Within r2SCAN+rVV10, Ag$_2$CuAsSe$_4$ (I$\bar{4}$, #82) is found to have a cell volume per atom of 23.9 Å^3/atom.
Measurements on Na3As (P63/mmc) find a volume of 25.17 Å³/atom (diffraction). Within r2SCAN, sodium arsenide (P6$_3$/mmc, #194) is found to have a cell volume per atom of 24.7 Å^3/atom.
Sr$_4$Sn$_3$O$_{10}$ (I4/mmm, #139) was studied in r2SCAN, where its cell volume per atom equals 14.0 Å^3/atom.
Experiment gives BiO2 (P21/m) a volume of 23.80 Å³/atom (298 K, diffraction). Within r2SCAN, bismuth dioxide (Pnna, #52) is found to have a cell volume per atom of 14.9 Å^3/atom.
In the lab, Rh2S3 (Pbcn) shows a volume of 15.54 Å³/atom (diffraction). Rh2S3 (Pbcn) was studied in r2SCAN, where its cell volume per atom equals 15.8 Å^3/atom.
Within r2SCAN, NaBS$_2$O$_8$ (P2/c, #13) is found to have a cell volume per atom of 12.7 Å^3/atom.
Within r2SCAN+rVV10, CuInP2Se6 (P-31c) is found to have a cell volume per atom of 23.4 Å^3/atom.
Within r2SCAN+rVV10, CuIn$_3$Sb$_2$Te$_2$ (P$\bar{4}$m2, #115) is found to have a cell volume per atom of 32.2 Å^3/atom.
GeTeSe (P2$_1$/m, #11) was studied in r2SCAN+rVV10, where its cell volume per atom equals 26.9 Å^3/atom.
In experiments on Ba2FeSbS5 (Pnma), the volume is 26.59 Å³/atom (293 K, diffraction). Ba$_2$FeSbS$_5$ (Pnma, #62) was studied in r2SCAN+rVV10, where its cell volume per atom equals 26.5 Å^3/atom.
In the lab, LiIrF6 (R-3) shows a volume of 12.60 Å³/atom (diffraction). Within r2SCAN, LiIrF$_6$ (R$\bar{3}$, #148) is found to have a cell volume per atom of 12.3 Å^3/atom.
In experiments on Cs2NaFeCl6 (Fm-3m), the volume is 27.64 Å³/atom (300 K, diffraction). double perovskite Cs2NaFeCl6 (Fm-3m) was studied in r2SCAN+U+rVV10, where its cell volume per atom equals 27.0 Å^3/atom.
Rb$_3$Sc$_2$Cl$_9$ (R$\bar{3}$c, #167) was studied in r2SCAN+rVV10, where its cell volume per atom equals 27.2 Å^3/atom.
Within r2SCAN, KLiTmF$_5$ (P2$_1$/c, #14) is found to have a cell volume per atom of 13.1 Å^3/atom.
Within r2SCAN, BaSrNF (R3m) is found to have a cell volume per atom of 20.7 Å^3/atom.
When LiNbS2 (P63/mmc) is measured, the volume is 15.49 Å³/atom (diffraction). Within r2SCAN, 2H-LiNbS$_2$ (P6$_3$/mmc, #194) is found to have a cell volume per atom of 15.8 Å^3/atom.
LiNb$_2$O$_5$ (Cmcm, #63) was studied in r2SCAN, where its cell volume per atom equals 12.5 Å^3/atom.
In the lab, Ca2Ge7O16 (P-4b2) shows a volume of 11.92 Å³/atom (295 K, diffraction). Within r2SCAN, Ca$_2$Ge$_7$O$_{16}$ (P$\bar{4}$b2, #117) is found to have a cell volume per atom of 12.0 Å^3/atom.
When WO3 (P21/c) is measured, the volume is 13.22 Å³/atom (diffraction). h-tungsten trioxide (P6$_3$/mcm, #193) was studied in r2SCAN, where its cell volume per atom equals 15.0 Å^3/atom.
Experimentally, V2C (Pbcn) has a volume of 10.99 Å³/atom (diffraction). Within r2SCAN, divanadium carbide (P$\bar{3}$m1, #164) is found to have a cell volume per atom of 10.8 Å^3/atom.
Within r2SCAN+rVV10, AgCuCdSnSe4 (I-4) is found to have a cell volume per atom of 25.8 Å^3/atom.
ZnHfO3 (R-3c) was studied in r2SCAN, where its cell volume per atom equals 11.8 Å^3/atom.
Measurements on RbLaF4 (Pnma) find a volume of 16.84 Å³/atom (295 K, diffraction). Within r2SCAN, RbLaF$_4$ (Pnma, #62) is found to have a cell volume per atom of 16.8 Å^3/atom.
Within r2SCAN+rVV10, ZnMnCr$_4$Te$_8$ (F$\bar{4}$3m, #216) is found to have a cell volume per atom of 26.5 Å^3/atom.